DFT results

DFT (PBEsol) predicts that a (112̄0) slab of scandium gallium nitride (ScGaN₂) in R3̄m (9.3 Å film) has a calculated band gap of 1.16 eV.
r2SCAN meta-GGA gives a (010) slab of titanium vanadium oxide (TiVO₄) in Pc (13.7 Å film) a calculated band gap of 0.00 eV.
DFT (PBE) gives indium aluminum nitride (In₃AlN₄) in C2/m a calculated band gap of 0.81 eV.
PBE+D3 predicts that a hcp Zn(101̄0) slab in P6₃/mmc (9.1 Å film) has a calculated band gap of 0.00 eV. As measured, bulk Zn (P63/mmc) has a band gap of 0 eV (a metal, no gap).
DFT (PBE) gives a wurtzite BN(112̄0) slab (6.4 Å film) a calculated band gap of 3.60 eV. In experiments on bulk BN (hexagonal, P63/mmc), the band gap is 6.4 eV (approximate).
DFT-LDA predicts that orpiment (As₂S₃) in P2₁/c has a calculated band gap of 1.72 eV. When As2S3 (P21/c) is measured, the band gap is 2.5 eV (monoclinic).
PBE+D3(BJ) gives a 2D sheet of indium telluride (InTe) in P6₃/mmc (2 layers) a calculated band gap of 0.96 eV. Measurements on InTe (P63/mmc) find a band gap of 2.1 eV (film, 1 layer, scanning tunnelling spectroscopy).
DFT (PBE) gives strontium titanium tin oxide (Sr₂TiSnO₆) in P4/mmm a calculated band gap of 2.86 eV.
r2SCAN meta-GGA gives a Sc₂OSeTe(112̄0) slab in R3m (5.5 Å film) a calculated band gap of 1.66 eV.
revPBE gives a (001) slab of aluminum scandium nitride (AlSc₂N₃) in Immm (9.2 Å film) a calculated band gap of 0.96 eV.
HSE06 hybrid DFT predicts that ferroelectric LiNbO₃ has a calculated band gap of 4.87 eV. In experiments on LiNbO3 (R3c), the optical gap is 3.78 eV (ferroelectric, direct, optical absorption).
r2SCAN meta-GGA predicts that the (11-20) surface of Ga2SbBi in R3m (11.2 Å film) has a calculated band gap of 0.32 eV.
DFT (PBEsol) gives a (0001) film of Ru (about 13 Å thick, with Pd for the outermost Ru) a calculated band gap of 0.00 eV.
HSE06@PBE gives the (100) surface of CdHgS2 in Pmn21 (4.2 Å film) a calculated band gap of 2.77 eV.
PBE+D3 gives a 2D sheet of SnSSe in Cm (2 layers) a calculated band gap of 0.86 eV. Measurements on SnSSe (alloy, P-3m1) find a band gap of 1.59 eV (nanostructure, diffuse reflectance).
HSE06@PBE predicts that CdTeMoO₆ in P4̄2₁m has a calculated band gap of 4.55 eV. In the lab, CdTeMoO6 (P-421m) shows a band gap of 3.59 eV (tetragonal).
DFT (PBE) predicts that rocksalt LiCl in Fm3̄m has a calculated band gap of 6.26 eV. Experiment gives it a band gap of 9.4 eV (rock salt, mostly low-temperature values).
DFT (PBEsol) predicts that a Zn₄S₃Se(112̄0) slab in P3m1 (7.7 Å film) has a calculated band gap of 2.48 eV.
DFT-LDA predicts that B₂NAs in C2/m has a calculated band gap of 0.00 eV.
GW (G0W0 from PBE) gives sodium lithium tantalum oxide (NaLiTa₂O₆) in R3 a calculated band gap of 4.80 eV.
DFT (PBE) predicts that the (11-20) surface of CdHgAsI in R3m (9.2 Å film) has a calculated band gap of 1.16 eV.
HSE06 hybrid DFT predicts that BaSrHf2O6 in Cmmm has a calculated band gap of 5.16 eV.
SCAN gives V2TaNbO8 in C222 a calculated band gap of 0.00 eV.
DFT (PBE) predicts that a (112̄0) slab of sodium copper arsenide (NaCuAs) in P6₃/mmc (6.1 Å film) has a calculated band gap of 0.00 eV.
DFT (PBEsol) predicts that an α-Al(001) slab (22.1 Å film) has a calculated band gap of 0.00 eV. Experiment gives bulk Al (Fm-3m) a band gap of 0 eV (a metal, no gap).
vdW-DF-cx gives manganese iridium bromide (MnIrBr₆) in C2/c a calculated band gap of 0.00 eV.
HSE06@PBE gives a 2D sheet of Sb₂SeTe₂ in Pm (1 layer) a calculated band gap of 1.05 eV. In the lab, bulk Sb2SeTe2 (alloy, R-3m) shows a band gap of 0.24 eV (300 K, infrared transmission).
HSE06@PBE predicts that a 2D sheet of In₃Ga₃Se₄Te₂ in Cm (2 layers) has a calculated band gap of 1.66 eV.
HSE06@PBE predicts that a (110) slab of potassium selenide (K₂Se₃) in Cmc2₁ (6.0 Å film) has a calculated band gap of 2.30 eV.
optB86b-vdW gives P2Se3 in C2/m a calculated band gap of 0.17 eV.
DFT (PBE) predicts that the (11-20) surface of CdZnO2 in R3m (10.1 Å film) has a calculated band gap of 0.71 eV.
r2SCAN meta-GGA gives a 2D sheet of SiP in C2/m (2 layers) a calculated band gap of 1.58 eV. Measurements on bulk SiP (Cmc21) find a band gap of 1.71 eV.